KLiTlSb (R3m, no. 160); AM05 (remark: without LO-TO splitting); top zone-centre optical mode 362 cm-1
Sc3In2N5 (I4/mmm); DFT (LDA) (remark: without LO-TO splitting); top zone-centre optical mode 625 cm-1
Sr2Bi2O7 (Imma), +0.5% biaxial strain in the (010) plane; MACE-MPA-0 (machine-learned potential) (remark: without LO-TO splitting); top zone-centre optical mode 633 cm-1
CaSn₂ (P3̄m1, no. 164); PET-OMat-S (machine-learned potential) (remark: without LO-TO splitting); top zone-centre optical mode 149 cm-1
Sr₃Sc₂Cu₂O₅S₂ (I4/mmm, no. 139); DFT-PBEsol (remark: without LO-TO splitting); top zone-centre optical mode 735 cm-1
K₄H₂ClBr (P2/m, no. 10); DFT-PBEsol (remark: without LO-TO splitting); top zone-centre optical mode 602 cm-1
V4FeW3 (Im-3m), +3.6% shear strain between [110] and [001]; DFT-r2SCAN (remark: without LO-TO splitting); top zone-centre optical mode 329 cm-1
BiAlPAs (P4̄m2, no. 115); PET-MAD-S 1.6 (machine-learned potential) (remark: without LO-TO splitting); top zone-centre optical mode 370 cm-1
CaRuO₄ (I4₁/a, no. 88); DFT-HSE06 (remark: without LO-TO splitting); top zone-centre optical mode 874 cm-1
B2 PdAl, under biaxial strain of +1.2% in the (001) plane; DFT-r2SCAN (remark: doubtful: the k-mesh, or the interpolation on it, may be too coarse; without LO-TO splitting); top zone-centre optical mode 235 cm-1
Au₂CuSn (R3m, no. 160); DFT-HSE06 (remark: without LO-TO splitting); top zone-centre optical mode 171 cm-1
rutile stannic oxide; rev-vdW-DF2 (remark: without LO-TO splitting); top zone-centre optical mode 737 cm-1 [experiment: highest zone-centre phonon = 773 cm⁻¹ (rutile (cassiterite), Raman)]
Sr₂CoZnO₂Se₂ (P3m1, no. 156); CHGNet 0.3.0+D3(BJ) (machine-learned potential) (remark: not the ground state; without LO-TO splitting); top zone-centre optical mode 546 cm-1
Lu₄NbV₃Si₄ (I4̄2m, no. 121); SevenNet-l3i5 (machine-learned potential) (remark: without LO-TO splitting); top zone-centre optical mode 344 cm-1
TiMo5CuAg (Pmm2); PET-MAD-S 1.6 (machine-learned potential) (remark: without LO-TO splitting); top zone-centre optical mode 304 cm-1
AlIn₃N₄ (P4̄3m, no. 215), lattice parameters set to ScIn₃N₄ values; DFT-HSE06 (remark: without LO-TO splitting); top zone-centre optical mode 586 cm-1
Cd3Pt4Zn (I4/mmm); PET-OMAD-S (machine-learned potential) (remark: without LO-TO splitting); top zone-centre optical mode 193 cm-1
mercuric selenide (HgSe) (Pnma, no. 62), under biaxial strain of -2.25% in the (100) plane; r2SCAN+D3(BJ) (remark: without LO-TO splitting); top zone-centre optical mode 203 cm-1 [experiment: unstrained HgSe (F-43m): highest zone-centre phonon = 133 cm⁻¹ (90 K, Raman scattering)]
ZrNi₂Si₂ (I4/mmm, no. 139), under biaxial strain of +2.4% in the (001) plane; HISS (remark: without LO-TO splitting); top zone-centre optical mode 481 cm-1
PdPtSb (F4̄3m, no. 216); DFT-PBEsol (remark: without LO-TO splitting); top zone-centre optical mode 183 cm-1
Cr2O (P-3m1); DFT-PBEsol (remark: not the ground state; doubtful; without LO-TO splitting); top zone-centre optical mode 398 cm-1
CaHAs (Pnma, no. 62); DFT (LDA) (remark: without LO-TO splitting); top zone-centre optical mode 1955 cm-1
HfSeH₂ (R3m, no. 160); optB88-vdW (remark: without LO-TO splitting); top zone-centre optical mode 1396 cm-1
PbSnTe2 (R3m), +2.4% uniaxial strain along [1-100]; DFT-PBEsol (remark: without LO-TO splitting); top zone-centre optical mode 126 cm-1 [experiment: unstrained Pb0.5Sn0.5Te (alloy, cubic rocksalt, Fm-3m): highest zone-centre phonon = 29.04 cm⁻¹ (5 K, inelastic neutron scattering)]
La₄NiPt₃Si₄ (C2, no. 5), at 1 GPa; MACE-MPA-0 (machine-learned potential) (remark: without LO-TO splitting); top zone-centre optical mode 300 cm-1
KAgPo (P4/nmm); DFT (LDA) (remark: without LO-TO splitting); top zone-centre optical mode 132 cm-1
VGa (Cmcm, no. 63), (001) plane strained biaxially by +1.5%, remaining dimensions unchanged; DFT-PBEsol (remark: without LO-TO splitting); top zone-centre optical mode 297 cm-1
In₂Al₃As₂Sb₃ (R3m, no. 160), lattice parameters set to In₂Ga₃As₂Sb₃ values; DFT-PBEsol (remark: without LO-TO splitting); top zone-centre optical mode 350 cm-1
CaMg2H6 (P4/mmm), on the lattice of SrMg2H6; PBE0 (remark: without LO-TO splitting); top zone-centre optical mode 1599 cm-1
CoCu₂In₂ (P3m1, no. 156); DFT-r2SCAN (remark: doubtful; without LO-TO splitting); top zone-centre optical mode 213 cm-1
Pb₂HgS₃ (C2/m, no. 12); SevenNet-l3i5 (machine-learned potential) (remark: without LO-TO splitting); top zone-centre optical mode 256 cm-1
TaMoVCrC₂ (P4mm, no. 99); DFT-r2SCAN (remark: without LO-TO splitting); top zone-centre optical mode 704 cm-1